compound & symmetry & measured & functional & remark & result \\
\hline
BaV10O15 & Cmce & - & r2SCAN+U & - & calculated minimum direct energy gap 0.89 eV \\
Na$_2$AgAs (sodium silver arsenide) & Cmcm & - & HSE06 & - & calculated minimum direct energy gap 1.24 eV \\
Ruddlesden-Popper Sr2TiO4 & I4/mmm & density 4.7 g/cm³ & r2SCAN0 & - & calculated minimum direct energy gap 4.84 eV; calculated density 5.10 g cm⁻³; energy relative to competing phases -11 meV atom⁻¹ \\
BaDyCuTe3 & Cmcm & - & HSE06 & 4f levels left out & calculated minimum direct energy gap 1.49 eV \\
NaPr$_2$RuO$_6$ (sodium praseodymium ruthenium oxide) & P2$_1$/c & - & HSE06 & 4f levels left out & calculated minimum direct energy gap 2.86 eV; calculated band gap with SOC 2.74 eV \\
Bi$_2$MgTe$_4$ (bismuth magnesium telluride) & R-3m & - & HSE06 & - & calculated minimum direct energy gap 1.18 eV \\
quartz (SiO$_2$) & P3$_1$21 & SiO2 (P42/mnm): optical gap 8.75 eV (single crystal, 290 K, optical absorption threshold) & HSE06 & - & calculated minimum direct energy gap 8.08 eV \\
Sr$_3$AsP$_2$ & P-62m & - & HSE06 & - & calculated minimum direct energy gap 1.75 eV \\